HSE06 gives BaAg2SiS4 (I-42m) a calculated minimum direct band gap of 2.50 eV. Measurements on BaAg2SiS4 (I-42m) find a smallest direct gap of 2.7 eV (powder, diffuse reflectance).
r2SCAN linear response predicts that RuOF3 (Cc) (transition: Néel) has a T_N^MFA (linear response) of 984 K, a Curie-Weiss temperature from linear response of -724 K, a linear-response magnon bandwidth W of 268 meV and a linear-response magnon speed of 98.6 km/s.